First-principles data

At the PBE level, an atomically thin sheet of YBiTe3 [R3m, rhombohedral] (2 monolayers) (remark: doubtful) shows an ionization potential of 5.80 eV.

According to LDA, an atomically thin sheet of 3R-tungsten disulfide [R3m, rhombohedral] (2 monolayers) (remark: doubtful) has an ionization potential of 5.43 eV. Experimentally, WS2 (R3m) has an ionisation energy of 5.74 eV (film, 1 layer).

At the r²SCAN level, the (10-11) surface of KSbO3 [R-3] (4.5 Å film) shows an ionization potential of 5.93 eV.

At the PBE level, a (11-20)-oriented film of CaAl2Si2 (with a thickness of about 8 Å) shows an ionization potential of 3.92 eV.

At the HSE06 level, the (0001) surface of beta-tin nitride (film thickness 6.9 Å) shows an ionization potential of 5.81 eV. In experiments on Sn3N4 (Fd-3m), the ionisation energy is 5.9 eV (film).

At the HSE06@PBE level, a (111)-oriented film of calcium fluoride (CaF2) (about 13 Å thick, with hydrogen in place of the outermost fluorine) shows an ionization potential of 6.81 eV.

According to LDA, the (100) surface of Li3Cl2I [I4/mmm, tetragonal] (film thickness 9.7 Å) (remark: doubtful: the cell's symmetry or starting geometry may have kept it from a lower structure) has an ionization potential of 5.02 eV.

At the r²SCAN+D3(BJ) level, the (110) surface of ordered Zr0.5Ti0.5O2 [C2/m, monoclinic] (film thickness 3.7 Å) shows an ionization potential of 7.67 eV.

At the HSE06 level, the (010) surface of In2GaSb3 [Imm2] (20.3 Å film) shows an ionization potential of 4.78 eV.

At the HSE06@PBE level, the (001) surface of anatase hafnium oxide [I4_1/amd, tetragonal] (film thickness 13.2 Å) shows an ionization potential of 7.15 eV.

At the HSE06@PBE level, the (100) surface of t-zirconia (film thickness 9.1 Å) shows an ionization potential of 6.25 eV.

According to HSE06@PBE, an atomically thin sheet of Bi2SSeTe [R3m, rhombohedral] (number of layers: 1) (remark: doubtful) has an ionization potential of 6.22 eV.

At the HSE06+D3(BJ) level, the (11-20) surface of Cd2ZnS3 [P3m1, trigonal] (film thickness 8.1 Å) shows an ionization potential of 6.70 eV.

According to vdW-DF, the (100) surface of ordered Ge0.8Si0.2 [C2/m, monoclinic] (17.2 Å film with H-terminated surfaces) has an ionization potential of 4.60 eV.

According to TPSS, the (010) surface of ordered PbS0.6Se0.4 [Immm, orthorhombic] (film thickness 9.2 Å) has an ionization potential of 4.47 eV.

At the r²SCAN level, the (100) surface of palladium diselenide (PdSe2) [Pa-3, cubic] (film thickness 6.2 Å) shows an ionization potential of 5.32 eV.

At the revTPSS level, the (001) surface of Pb3SSe2 [Immm, orthorhombic] (film thickness 12.8 Å) shows an ionization potential of 4.70 eV.

According to HSE06, an atomically thin sheet of ZnTiAs2S8 [C2, monoclinic] (2 monolayers) has an ionization potential of 6.53 eV.

At the PBE+D3(BJ) level, a sheet of BiSbSeTe2 [R3m] (1 layer) (remark: doubtful) shows an ionization potential of 5.06 eV.

At the vdW-DF2 level, an atomically thin sheet of molybdenum dibromide dioxide (MoO2Br2) [Cc, monoclinic] (number of layers: 1) shows an ionization potential of 6.81 eV.

According to PBE+D3, an atomically thin sheet of ordered GaTe0.5Se0.5 [P3m1, trigonal] (number of layers: 1) (remark: doubtful) has an ionization potential of 5.41 eV.

According to PBEsol, an atomically thin sheet of ordered In0.75Ga0.25S (remark: doubtful) has an ionization potential of 6.43 eV.

According to PBEsol, the (11-20) surface of zinc germanium nitride (ZnGeN2) [R3m, rhombohedral] (film thickness 8.0 Å) has an ionization potential of 5.52 eV.

At the PBE+D3 level, an atomically thin sheet of gallium telluride (GaTe) shows an ionization potential of 5.20 eV.

According to RPBE+D3, a neutral Te monovacancy (3-fold site) in a sheet of ordered Bi2Te1.5Se1.5 (supercell of 20 atoms) (remark: doubtful) has an ionization potential of 4.97 eV.

At the HSEsol level, an atomically thin sheet of BiVC2 (remark: doubtful) shows an ionization potential of 6.34 eV.

According to PBE, the (11-20) surface of ordered Sn0.25Si0.25Ge0.5 [P3m1, trigonal] (6.1 Å film with H-terminated surfaces) has an ionization potential of 5.01 eV.

According to PBE+D3(BJ), an atomically thin sheet of ordered InSe0.5S0.5 [P3m1, trigonal] (4 monolayers) (remark: doubtful) has an ionization potential of 5.92 eV.

According to HSE06, an atomically thin sheet of ordered AsSbSe0.5Te2.5 [Pm, monoclinic] (2 monolayers) (remark: doubtful) has an ionization potential of 4.66 eV.

At the r²SCAN level, the (010) surface of tantalum pentoxide (Ta2O5) [Cmmm, orthorhombic] (film thickness 19.4 Å) shows an ionization potential of 5.84 eV.

At the PBEsol level, the (110) surface of Na3Cu2F5 [I4/mmm] (7.1 Å film) shows an ionization potential of 3.25 eV.

According to PBE0@PBE, the (110) surface of SnSi3 [C2/m] (11.6 Å film, hydrogen-capped) has an ionization potential of 5.42 eV.